Calculated properties

| formula | symmetry | expt. | method | formation energy [eV atom⁻¹] |
|---|---|---|---|---|
| γ′-trinickel aluminide | Pm-3m, #221 | formation enthalpy = -150.8 kJ/mol, or -0.3907 eV/atom (α') | BLYP | -0.43 |
| monazite-type lanthanum vanadate | - | - | BLYP | -3.19 |
| olivine lithium nickel phosphate | - | - | r2SCAN0 | -2.45 |
| alpha-Sn2Pd | - | formation enthalpy = -150 kJ/mol (at 300 K, by direct drop calorimetry) | BLYP | -0.22 |
| tetragonal TlS | I4/mcm | formation enthalpy = -52.72 kJ/mol (298 K) | DFT-HSE06 | -0.26 |
| PtHg | P4/mmm | - | DFT-r2SCAN | -0.01 |
| Heusler SnNiCu2 | - | SnNiCu2 (alloy, Fm-3m): formation enthalpy = -56.39 kJ/mol (298 K, tin solution drop calorimetry) | AM05 | 0.00 |
| Laves phase Bi2Rb | - | - | r2SCAN+D4 | -0.34 |